Li9NS3 (Pm-3m): calculated and measured properties

Lattice constant a. Calculations give 5.483 Å with DFT (r2SCAN), 5.462 Å with hybrid DFT (HSE06) and 5.455 Å with DFT (PBEsol). Measurements give 5.515 Å and 5.525 Å (powder X-ray diffraction).